formula; space group; functional; result
Ni₂GeO₄; #227; r2SCAN+U; atomic volume 10 Å³/atom
SiSe; #36; rev-vdW-DF2; net spin moment 0.0 Bohr magnetons per atom
BaNi₂(AsO₄)₂; #148; r2SCAN+U; "shear modulus μ 45 GPa; Young's modulus of elasticity 112 GPa"
TmFe4B; P6/mmm; the Hubbard-I limit (on PBEsol, with multiplets scaled to measurement); "Hubbard-I f-ion valence 3; energy to transfer an electron from the valence band to the f shell (Hubbard-I) 2.7 eV"